Computed values

We ran r2SCAN on Na2YScS4 (R-3m) and found that its incompressibility is 53 GPa. We ran r2SCAN on the (100) half-Heusler HfPtGe surface and found that its surface energy σ is 2.10 J/m2. We ran r2SCAN on FeCoSi4 (R-3m) and found that its incompressibility is 176 GPa. When purple plague (AuAl2) (Fm-3m) (spin-orbit: if heavy) is calculated with Ziman's formula (on r2SCAN's electron-phonon coupling, with PBEsol's spin-orbit correction), the r2SCAN phonon-limited temperature coefficient of resistivity α at room temperature with any correction for spin-orbit coupling is 0.391 % per K. We ran r2SCAN on Cr3Tc2C4 (R3m) and found that its lowest principal value of ρ_e-ph at room temperature from r2SCAN with any correction for spin-orbit interaction is 14.96 μΩ cm. When AgAuHg (I4mm) is calculated with r2SCAN+rVV10, the plasma frequency along the a axis is 8.67 eV, the ω_p,b is 8.67 eV, the ω_p (E ∥ c) is 8.83 eV and the max. eigenvalue of the ω_p tensor is 8.83 eV. When KInBi (P4/nmm) is calculated with r2SCAN+rVV10, for the best-conducting or the mean polarisation (remark: above a zero of ε1 at 1.11 eV that is too damped to count), the lowest plasmon excitation energy (polarization-averaged or polarized along the best-conducting direction) is 10.05 eV. When HgCdBe2Te4 (I-42m) is calculated with r2SCAN, the cell volume per atom is 28.5 Å³/atom. When Pb2Ac2O7 (Fd-3m) is calculated with r2SCAN, the cell volume per atom is 16.1 Å³/atom. When Be2SiO4 (I-42d) (temperature: 300, grain: 20) is calculated with Boltzmann equation in PET-MAD, on a structure that the potential relaxed and DFT didn't, the orientationally averaged lattice thermal conductivity κ_lat with grain-boundary scattering (d = 20 nm, T = 300 K, ML potential, BTE) is 18.11 W/m·K. We ran r2SCAN on Nb4C3O2 (Cm) and found that its E_f is -1.15 eV per atom. When the (010) CuPd3O4 surface (Cmmm) is calculated with r2SCAN+rVV10, the E_vac − E_F is 5.59 eV. We ran r2SCAN on Y2Mg2Zn15 (R-3m) and found that its 300 K resistivity of 8-nm-wide square nanowires from r2SCAN, corrected for spin-orbit interaction where applicable is 35.9 μΩ cm, its τ_Drude (300 K, r2SCAN, SOC-corrected where applicable) is 14.7 fs, its ρ_ph(77 K) from Ziman's formula (r2SCAN, with any SOC correction) is 3.11 μΩ cm, its ω_p (r2SCAN + SOC correction, if any) is 4.32 eV, its r2SCAN phonon-limited temperature coefficient of resistivity α at room temperature with any correction for spin-orbit coupling is 0.355 % per K and its r2SCAN electrical resistivity anisotropy ratio (max/min, including any SOC correction) is 1.20. We ran r2SCAN on the (010) MnGe3O8 surface (Immm) and found that its ionisation energy is 7.67 eV. When Y9HgTaW5O32 (P2) is calculated with PBEsol, the ρ_calc is 7.31 g/cm³ and the E_hull (compound itself excluded from the hull) is 36 meV/atom. Measurements on MnV2O6 (C2/m) find a volume of 11.39 Å³/atom (diffraction). We ran r2SCANh on MnV2O6 (P42/mnm) and found that its cell volume per atom is 9.5 Å³/atom.